DFT results

rhombohedral Ni₃O₆Te [R3] by r²SCAN → longitudinal speed of sound 6.84 km/s, transverse speed of sound 3.66 km/s, Debye temperature 559 K
tetragonal BaMn₂P₂ [I4/mmm] by AM05 → longitudinal speed of sound 5.28 km/s, transverse speed of sound 2.99 km/s, Debye temperature 376 K; vs expt.: Debye temperature = 348 K (ThCr2Si2-type tetragonal, single crystal, calorimetric, low-temperature heat capacity)
cubic CZr by MS2 → longitudinal speed of sound 8.39 km/s, transverse speed of sound 5.13 km/s, Debye temperature 718 K; vs expt.: longitudinal speed of sound = 8.24 km/s (298 K), Debye temperature = 617 K (NaCl type, 298 K, diffraction, X-ray Debye-Waller factors)
scheelite CaO₄W by revTPSS → longitudinal speed of sound 4.45 km/s, transverse speed of sound 2.31 km/s, Debye temperature 323 K; vs expt.: longitudinal speed of sound = 4.697 km/s (tetragonal, 293 K, Hill average of single-crystal elastic constants), transverse speed of sound = 2.465 km/s (tetragonal, 295 K, Hill average of single-crystal elastic constants), Debye temperature = 349.5 K (tetragonal, 293 K, from elastic constants, Hill average of single-crystal elastic constants)
PdIn [Pm-3m] by optB88-vdW → longitudinal speed of sound 3.75 km/s, transverse speed of sound 1.56 km/s, Debye temperature 198 K
Fe2P-type Pd₂Si by LAK → longitudinal speed of sound 4.92 km/s, transverse speed of sound 2.19 km/s, Debye temperature 287 K; vs expt.: Debye temperature = 337 K (calorimetric, low-temperature specific heat)
O₆Os₂Rb beta-pyrochlore by revPBE → longitudinal speed of sound 5.84 km/s, transverse speed of sound 3.43 km/s, Debye temperature 457 K; vs expt.: Debye temperature = 230 K (beta-pyrochlore, powder, 1 K, calorimetric, specific heat)
tetragonal SeTl [I4/mcm] by vdW-DF-cx → longitudinal speed of sound 2.40 km/s, transverse speed of sound 1.34 km/s, Debye temperature 146 K; vs expt.: Debye temperature = 180 K (tetragonal)
heazlewoodite (Ni₃S₂) by PBE+U → longitudinal speed of sound 4.54 km/s, transverse speed of sound 2.17 km/s, Debye temperature 286 K
tetragonal CuInTe₂ [I4̄2d] by optB88-vdW → longitudinal speed of sound 3.44 km/s, transverse speed of sound 1.78 km/s, Debye temperature 186 K; vs expt.: longitudinal speed of sound = 3.52 km/s (at room temperature, by ultrasonic pulse-echo, on a polycrystal), transverse speed of sound = 1.85 km/s (at room temperature, by ultrasonic pulse-echo, on a polycrystal), Debye temperature = 191 K (chalcopyrite, calorimetric, 0 K value, low-temperature specific heat)
CoSb3 [Im-3] by LDA → longitudinal speed of sound 4.91 km/s, transverse speed of sound 2.89 km/s, Debye temperature 338 K; vs expt.: longitudinal speed of sound = 4.59 km/s, transverse speed of sound = 2.64 km/s, Debye temperature = 319 K (skutterudite, 298 K, from elastic constants, 95% dense)
orthorhombic GdMnO₃ by PBE+D3 → longitudinal speed of sound 5.71 km/s, transverse speed of sound 2.84 km/s, Debye temperature 418 K; vs expt.: Debye temperature = 474 K (calorimetric, approximate, from low-temperature specific heat)
Cs [Fm-3m] by PBEsol → longitudinal speed of sound 1.23 km/s, transverse speed of sound 0.603 km/s, Debye temperature 40.1 K; vs expt.: Cs (Im-3m): transverse speed of sound = 0.59 km/s (295 K), Debye temperature = 40 K (0 K); Cs (bcc, Im-3m): longitudinal speed of sound = 1090 m/s (293 K)
cubic Pb [Fm3̄m] by SCAN → longitudinal speed of sound 2.33 km/s, transverse speed of sound 1.01 km/s, Debye temperature 106 K; vs expt.: longitudinal speed of sound = 1960 m/s (bulk material), transverse speed of sound = 700 m/s (rolled), Debye temperature = 88 K (fcc, 298 K)
hexagonal Al₃CeNi₂ [P6/mmm] by LDA → longitudinal speed of sound 6.20 km/s, transverse speed of sound 3.58 km/s, Debye temperature 476 K
zinc-blende AlAs [F-43m] by vdW-DF-cx → longitudinal speed of sound 5.81 km/s, transverse speed of sound 3.30 km/s, Debye temperature 381 K; vs expt.: longitudinal speed of sound = 5.7 km/s (approximate, derived from GaAs/AlAs superlattice line frequencies with elastic model, along growth axis, Raman folded acoustic phonons), Debye temperature = 417 K (sphalerite)